{"formula": "ordered Mg0.25Zn0.75Se0.75Te0.25", "sg": "P3m1", "case": "(11-20) surface, 8.2 Å thick film", "xc": "HISS", "calculated band gap [eV]": 3.18}
{"formula": "V3PO7", "sg": "R3m", "case": "(11-20) surface, 8.0 Å thick film", "xc": "HSE06", "calculated band gap [eV]": 2.44}
{"formula": "Ga2ZnV", "sg": "I-4m2", "xc": "HSE06", "calculated band gap [eV]": 0.00}
{"formula": "half-Heusler MgLiN", "case": "(110) surface, 8.8 Å thick film", "xc": "HSE06", "calculated band gap [eV]": 2.26, "observed": "bulk MgLiN (alloy, Fm-3m): band gap 3.2 eV (photoacoustic spectroscopy)"}